DFT results

Measurements on unstrained Sn (beta-Sn, body-centred tetragonal, I41/amd) find a highest zone-centre phonon of 125.1 cm⁻¹ (300 K, Raman scattering). We ran GFN1-xTB (tight binding) on β-Sn (space group #141) (ε_biax = +2.4% in the (001) plane) (remark: without LO-TO splitting) and found that its highest Γ-point phonon frequency is 188 1/cm.
When InCsSe₂ (space group #140) (keeping the TlInSe₂ lattice) is calculated with HSE06, the computed smallest valence-to-conduction band gap at the same k-point is 2.642 eV.
When AlBP₂ (space group #156) (biaxially strained by +1% in the (112̄0) plane, cell otherwise fixed) is calculated with HSE06@PBE, the computed energy band gap is 1.03 eV.
We ran r²SCAN on MoTa₃ (space group #123) and found that its phonon-limited in-plane resistivity ρab at room temperature is 13.44 micro-ohm cm, its c-axis resistivity due to electron-phonon scattering at room temperature is 12.38 micro-ohm cm, its EPC constant λ is 0.820 and its electron mean free path at room temperature is 4.691 nm.
In experiments on unstrained PdTe2 (P-3m1), the volume is 23.90 Å³/atom (113 K, diffraction). We ran r²SCAN on PdTe₂ (space group #164) (ε_[112̄0] = -1.5%, uniaxial) and found that its cell volume per atom is 25.0 Å3/atom.
When GaInScN₃ (space group #156) is calculated with PW91, the hole effective mass mh* harmonically averaged over directions is 0.683 mₑ.
We ran LDA on ordered AgAl₀.₅In₀.₅Te₂ (space group #82) and found that its aggregate compressional wave velocity VP is 3.578 km s⁻¹, its polycrystalline transverse sound velocity is 1.696 km s⁻¹ and its Debye temperature from elastic constants is 181.7 K.
Experiment gives ZnSe (F-43m) at ambient pressure an electron mass of 0.14 m_e (298 K). When cubic ZnSe (at 1.5 GPa) is calculated with PBE+D3(BJ), the effective mass of electrons is 0.10 mₑ.
We ran revTPSS on MgKAs (space group #129) and found that its cell volume per atom is 27.1 Å3/atom.
We ran PBEsol on ordered YSc₀.₅Al₀.₅N₂ (space group #166) (remark: without LO-TO splitting) and found that its highest Γ-point phonon frequency is 639 1/cm.
When Al₃Cu₂ (space group #164) (ε_biax = +2% in the (0001) plane) is calculated with WC, the density of states N(E) averaged over approximately EF ± 0.2 eV is 0.282 states/eV per atom.
Experimentally, BP (F-43m) has a volume of 11.68 Å³/atom (diffraction). We ran PBEsol on zinc-blende BP (space group F-43m) and found that its cell volume per atom is 11.6 Å3/atom.